First-principles data

Q: What does DFT (r2SCAN) give for Rb₂SeCl₂F₄ in I4/mmm, #139?
A: The net magnetization is 0.00 μB/atom.

Task: estimate the r²SCAN+rVV10 result for RuCsCl₃ in Pm3̄m, #221.
Answer: net magnetization 0.33 μB/atom

Task: estimate the DFT (r2SCAN) result for NaV2F6 in Pmn21.
Answer: net magnetization 0.56 μB/atom

Q: What does DFT-PBE give for YbPdAs in P63/mmc?
A: The net magnetization is 0.09 μB/atom.

Task: estimate the DFT (r2SCAN) result for ZrCu₂Na₂S₄ in C2/m, #12.
Answer: net magnetization 0.00 μB/atom

Q: What does DFT (r2SCAN) give for BeV₄GeC₂ in P6̄m2, #187?
A: The net magnetization is 0.00 μB/atom.

Q: What does DFT (r2SCAN) give for ThBC in I4₁/amd, #141?
A: The net magnetization is 0.00 μB/atom.

Task: estimate the hybrid DFT (HSE06) result for KAlS₂O₈ in C2/m, #12.
Answer: net magnetization 0.00 μB/atom

Task: estimate the DFT (r2SCAN) result for BaPd2Ag2In in Cmmm.
Answer: net magnetization 0.00 μB/atom

Task: estimate the r²SCAN+U result for LiCoPO4 in Cmcm.
Answer: net magnetization 0.00 μB/atom
When LiCoPO4 (olivine, orthorhombic, Pnma) is measured, the saturation moment per atom is 0.5143 μB (along b, pulsed-field magnetization).

Task: estimate the r²SCAN+U result for Mg6MnO8 in Fm-3m.
Answer: net magnetization 0.00 μB/atom

Q: What does r²SCAN+D4 give for AlY₂O₃Cl₃ in C2/m, #12?
A: The net magnetization is 0.00 μB/atom.